DFT results

compound & symmetry & system & functional & remark & result & experimental value \\
\hline
monoclinic O3Te & C2/m, monoclinic & - & N12-SX & - & calculated bandgap 4.22 eV & O3Te (VF3-type rhombohedral (phase I, beta-O3Te), R-3c): band gap = 3.25 eV (powder) \\
tetragonal Ir2PdTi3 & P4/mmm, tetragonal & neutral antisite titanium on the palladium sublattice, 24-atom cell & vdW-DF2 & - & electronic DOS in a window of about ±0.4 eV centered on the Fermi energy 1.166 states/eV per atom & - \\
monoclinic As4NiPdSr2 & Pm, monoclinic & copper atom occupying a palladium lattice site, 1 in 4 & DFT (PBEsol) & - & ΔE_sub 0.79 eV & - \\
Li8TeSe3O16 & P2 & neutral Li vacancy (site 3 of 5), 28-atom cell & hybrid DFT (HSE06) & doubtful: the cell, or its vacuum, may be too small for this result & average nearest-neighbor outward relaxation at the defect site 0.099 Å; largest displacement of a host atom 0.209 Å & - \\
hexagonal Cu3Ni2Sc3 & P-62m, hexagonal & - & DFT (PBEsol) & - & calculated bandgap 0.00 eV & - \\
rhombohedral Ni3VZr2 & R-3m, rhombohedral & neutral zirconium monovacancy, 24-atom cell, from the pure elements & DFT (PBEsol) & - & defect formation energy 2.27 eV & - \\
MgPt2In & I4/mmm & (100) surface, 8.3 Å film & HISS & - & calculated bandgap 0.00 eV & - \\
(100) orthorhombic B4MoV2 surface & Immm, orthorhombic & 7.5 Å film & DFT (r2SCAN) & - & work function φ 4.68 eV & - \\
(11-20) trigonal C2NbTa2W surface & P3m1, trigonal & 4.6 Å film & r2SCAN+SOC & - & work function φ 3.66 eV & - \\
(10-10) hexagonal CsI3V surface & P6_3/mmc, hexagonal & 13.8 Å film & hybrid DFT (HSE06) & not the ground state & largest single-site spin moment (m_max) 2.811 μB & - \\
hexagonal InNi3 & P6_3/mmc, hexagonal & gold atom occupying a nickel lattice site, 1 in 18 & DFT (PBEsol) & doubtful & spin polarization ratio near the Fermi energy -12.74 %; net spin magnetization integrated over the cell 1.85 μB & - \\
(100) monoclinic Fe7Ni3 surface & C2/m, monoclinic & 18.8 Å film & EAM (force field) & - & surface energy per unit area 1.80 J/m² & - \\
γ-Ni2O4Si & - & silver atom occupying a silicon lattice site, 1 in 4 & r2SCAN+rVV10 & - & net spin magnetization integrated over the cell 13 μB; largest single-site spin moment (m_max) 1.613 μB & - \\
(110) tetragonal Mo2NbTa3 surface & P4/mmm, tetragonal & 4.5 Å film & DFT (r2SCAN) & - & mean nearest-neighbour distance 2.635 Å; separation of the film's two opposite outermost atomic planes 2.158 Å; smallest interatomic separation 2.601 Å & - \\
hexagonal Ag5Au & P-62m, hexagonal & palladium atom occupying a silver lattice site (next to 9 Ag and 3 Au), 1 in 30 & DFT (PBEsol) & - & electronic DOS in a window of about ±0.4 eV centered on the Fermi energy 0.267 states/eV per atom & - \\
trigonal GaIn5S3Se3 & P3m1, trigonal & lead atom occupying a gallium lattice site, 1 in 4 & rVV10 & doubtful: the moment doesn't fit the electron count, so bands are partly filled on this k-mesh & net spin magnetization integrated over the cell 0.692 μB; largest single-site spin moment (m_max) 0.074 μB & - \\
Ba2CaUO6 & P21/c & (010) surface, 6.1 Å film & SevenNet-l3i5 (machine-learned potential) & - & surface energy per unit area 0.94 J/m² & - \\
(001) monoclinic NdS6Y3 surface & P2_1/m, monoclinic & 10.6 Å film & DFT (r2SCAN) & - & largest single-site spin moment (m_max) 2.715 μB & - \\
Zn2BiSbO6 & R-3 & Se substituting for O, 1 in 18 & hybrid DFT (HSE06) & - & calculated largest energy gap near the Fermi level 3.668 eV; calculated energy gap between occupied and unoccupied states 3.668 eV & - \\
monoclinic HgPb3Sn2Te6 & Pm, monoclinic & bismuth atom occupying a lead lattice site (site 2 of 3), 1 in 6 & r2SCAN+rVV10 & - & ΔE_sub 0.46 eV & - \\
orthorhombic Al2BaMg5 & Immm, orthorhombic & - & DFT (r2SCAN) & - & lattice parameter along the a axis 4.588 Å; b-axis lattice constant 8.340 Å; c-axis length 11.00 Å & - \\
(100) orthorhombic LaMg2Pd surface & Cmcm, orthorhombic & 10.7 Å film & PET-MAD-S 1.6 (machine-learned potential) & - & surface energy per unit area 1.00 J/m² & - \\
trigonal Ca3STe2 & P-3m1, trigonal & - & BLYP & - & calculated Eg^dir 2.419 eV & - \\
CaCo2BP & I4mm & - & SevenNet-l3i5 (machine-learned potential) & - & cell volume per atom 13.6 Å^3/atom & - \\
CaRuSn & - & (100) film, about 9 Å thick (on the ordered crystal's own axes), with Sr for the outermost Ca & HISS & - & electronic DOS in a window of about ±0.2 eV centered on the Fermi energy 0.335 states/eV per atom & - \\
(110) tetragonal Hf3Pd2Ti surface & P4mm, tetragonal & 4.6 Å film & MACE-MPA-0 (machine-learned potential) & - & surface energy per unit area 1.63 J/m² & - \\
Al3PAs2 & I-4m2 & (100) surface, 4.0 Å film & hybrid DFT (HSE06) & - & calculated Eg^dir 2.912 eV & - \\
tetragonal Cr2Pd9Sc & P4/mmm, tetragonal & neutral antisite palladium on the scandium sublattice, 48-atom cell, from the pure elements & DFT (PBEsol) & not the ground state & defect formation energy 3.51 eV & - \\
Ba2Au2Sn & Immm & (010) surface, 12.8 Å film & hybrid DFT (HSE06) & - & electronic DOS in a window of about ±0.2 eV centered on the Fermi energy 0.311 states/eV per atom & - \\
Os3O6BrCl5 & Fmm2 & - & MS-PBEl & doubtful: it includes the strain energy of another functional's geometry & formation enthalpy -0.49 eV atom⁻¹ & - \\
hexagonal CuRh3 & P-6m2, hexagonal & neutral rhodium monovacancy (next to 3 Cu and 9 Rh), 36-atom cell, Cu-rich & DFT (r2SCAN) & - & defect formation energy 1.77 eV & - \\
YRuRhSn & F-43m & - & DFT (LDA) & doubtful: it includes the strain energy of another functional's geometry & formation enthalpy -0.61 eV atom⁻¹ & - \\